Within a learned potential, on a structure that the potential relaxed and DFT didn't, Al$_2$CdZr$_6$Mg (space group No. 65) is found to have a MLIP-relaxed volume (no DFT relaxation) of 20.76 A^3/atom, a MLFF formation energy E$_{form}$ of the MLFF-optimised structure without DFT re-optimisation of -0.240 eV per atom and a ΔE$_{MLIP}$ vs. competing phases (MLIP-relaxed, not DFT-relaxed) of 31 meV atom⁻¹. Within a learned potential, on a structure that the potential relaxed and DFT didn't, RbCs$_2$Te$_3$ (space group No. 63) is found to have a MLIP-relaxed volume (no DFT relaxation) of 48.21 A^3/atom, a MLFF formation energy E$_{form}$ of the MLFF-optimised structure without DFT re-optimisation of -1.006 eV per atom and a ΔE$_{MLIP}$ vs. competing phases (MLIP-relaxed, not DFT-relaxed) of 35 meV atom⁻¹. LiBF$_4$ (space group No. 63) was studied in a learned potential, on a structure that the potential relaxed and DFT didn't, where its MLIP-relaxed volume (no DFT relaxation) equals 10.17 A^3/atom, its MLFF formation energy E$_{form}$ of the MLFF-optimised structure without DFT re-optimisation equals -3.211 eV per atom and its ΔE$_{MLIP}$ vs. competing phases (MLIP-relaxed, not DFT-relaxed) equals 8 meV atom⁻¹. When LiBF4 (P3121) is measured, the volume is 12.67 Å³/atom (200 K, diffraction) and the formation enthalpy is -1838.4 kJ/mol (298 K). BeP2O6 (space group C2221) was studied in a learned potential, on a structure that the potential relaxed and DFT didn't, where its MLIP-relaxed volume (no DFT relaxation) equals 13.56 A^3/atom, its MLFF formation energy E$_{form}$ of the MLFF-optimised structure without DFT re-optimisation equals -2.628 eV per atom and its ΔE$_{MLIP}$ vs. competing phases (MLIP-relaxed, not DFT-relaxed) equals 19 meV atom⁻¹. Experimentally, BeP2O6 (P21/c) has a volume of 11.51 Å³/atom (diffraction). Within a learned potential, on a structure that the potential relaxed and DFT didn't, RuCuSr$_2$N$_2$ (space group No. 47) is found to have a MLIP-relaxed volume (no DFT relaxation) of 17.85 A^3/atom, a MLFF formation energy E$_{form}$ of the MLFF-optimised structure without DFT re-optimisation of -0.344 eV per atom and a ΔE$_{MLIP}$ vs. competing phases (MLIP-relaxed, not DFT-relaxed) of 112 meV atom⁻¹. RbLuF4 (space group Cmcm) was studied in a learned potential, on a structure that the potential relaxed and DFT didn't, where its MLIP-relaxed volume (no DFT relaxation) equals 19.74 A^3/atom, its MLFF formation energy E$_{form}$ of the MLFF-optimised structure without DFT re-optimisation equals -3.933 eV per atom and its ΔE$_{MLIP}$ vs. competing phases (MLIP-relaxed, not DFT-relaxed) equals 48 meV atom⁻¹. InLa$_4$H (space group No. 65) was studied in a learned potential, on a structure that the potential relaxed and DFT didn't, where its MLIP-relaxed volume (no DFT relaxation) equals 27.68 A^3/atom, its MLFF formation energy E$_{form}$ of the MLFF-optimised structure without DFT re-optimisation equals -0.344 eV per atom and its ΔE$_{MLIP}$ vs. competing phases (MLIP-relaxed, not DFT-relaxed) equals 56 meV atom⁻¹. Within a learned potential, on a structure that the potential relaxed and DFT didn't, B$_2$O$_3$ (space group No. 1) is found to have a MLIP-relaxed volume (no DFT relaxation) of 12.94 A^3/atom, a MLFF formation energy E$_{form}$ of the MLFF-optimised structure without DFT re-optimisation of -2.641 eV per atom and a ΔE$_{MLIP}$ vs. competing phases (MLIP-relaxed, not DFT-relaxed) of 46 meV atom⁻¹. Experimentally, B2O3 (P3121) has a volume of 9.05 Å³/atom (diffraction). Experimentally, B2O3 (phase not stated) has a formation enthalpy of -2.6383 eV/atom (298 K).